Computed values

OsBiO4 [C2/c, #15] was studied in DFT-HSE06, where its net magnetization equals 0.00 μB per atom. Within r2SCANh, M'-LuTaO4 [P2/c] is found to have a V/N of 11.8 Å³/atom. Measurements on LuTaO4 (P2/c) find a volume of 11.92 Å³/atom (diffraction). WZrC2 [P63/mmc, #194] was studied in DFT-r2SCAN, where its V/N equals 11.5 Å³/atom. Within r2SCAN+rVV10, AuLiCs2Cl6 [C2/m, #12] is found to have a formation energy from the elements of -1.59 eV/atom.